First-principles data

When C12H14N2O10U in P-1 is calculated with r2SCAN+rVV10, the volume is 11 Å³/atom.

When K4Nb2OS10 in Pca21 is calculated with r2SCAN+rVV10, the volume is 25 Å³/atom.

When Ca$_{2}$RhCu$_{3}$Ge$_{4}$ in #115 is calculated with r²SCAN, the volume is 17 Å³/atom.

In experiments on Al2Se3 (Cc), the volume is 24.63 Å³/atom (diffraction). We ran r²SCAN on aluminium selenide in #9 and found that its volume is 25 Å³/atom.